Computed values

Calculations on hexagonal-diamond Ge (under biaxial strain of +2.4% in the (11-20) plane, other dimensions fixed) with optB88-vdW (remark: without LO-TO splitting) yield a top optical phonon of 259 cm-1. Experimentally, unstrained Ge (4-layer polytype, P63/mmc) has a highest zone-centre phonon of 299 cm⁻¹ (powder, Raman).
With DFT-r2SCAN, we obtain for AuCs₅O₂Se in P4/mmm, no. 123 (lattice parameters set to Cs₅AuO₂Te values) a computed smallest direct gap of 1.506 eV.
With DFT (LDA), we obtain for Ga₃AlP₂Sb₂ in C2, no. 5 (biaxial ε∥ = -1%, (100) plane) a volume of 23 Å³/atom.
With DFT-r2SCAN, we obtain for RhFeSrP₂ in I-4m2, no. 119 a lattice constant a of 3.860 Å, a lattice constant c of 11.78 Å, a density of 5.834 g/cm³ and a mean distance to the nearest neighbour of 2.462 Å.
Calculations on CdNa₂GeS₄ in I-42m, no. 121 with DFT-r2SCAN yield a volume of 21 Å³/atom.
Calculations on Cu₂SrO₃ in Pmmn, no. 59 (-1% [001] uniaxial strain) with BEEF-vdW yield a computed band gap of 0.0 eV.
Calculations on CaSrBaF₆ in Imm2, no. 44 with DFT-PBEsol yield a mean electronic relative permittivity of 2.361 and a long-wavelength refractive index (mean over directions) of 1.537. When CaSrBaF6 (alloy, Fm-3m) is measured, the refractive index is 1.4527 (at 633 nm, prism refractometer).
With PET-OMAD-S+D3(BJ) (machine-learned potential), we obtain for Zn₂CaPBr₃ in Pm, no. 6 a volume of 25 Å³/atom.
Calculations on TiZrN₂O in Fmm2, no. 42 with r2SCAN+D3(BJ)-ATM yield a static permittivity of 23.
With PET-OMAD-S (machine-learned potential), we obtain for Zn₃Cd₂S₄Te in R3m, no. 160 an energy of formation of -0.6 eV/atom.
With PET-MAD-S 1.6 (machine-learned potential), we obtain for Al4N3Sb in Pmm2 (on the lattice of Al4N3As) a lowest optical phonon at the zone centre (negative if imaginary) of 117.3 cm⁻¹.
Calculations on Al₃V in Pm-3m, no. 221 (at 12 GPa) with DFT-r2SCAN (remark: without LO-TO splitting) yield a top optical phonon of 429 cm-1.